First-principles data

Crystal & Space group & Case & expt. & Method & Result \\
\hline
triclinic Mg2O7V2 & - & under biaxial strain of -1.5% in the (001) plane & unstrained Mg2O7V2 (P-1): volume 12.13 Å³/atom (diffraction) & PET-OMAD-S (machine-learned potential) & average volume per atom 11.9 Å³/atom \\
ScIrTiSi2 & C2/m & - & - & DFT-PBEsol & E_form -0.95 eV/atom \\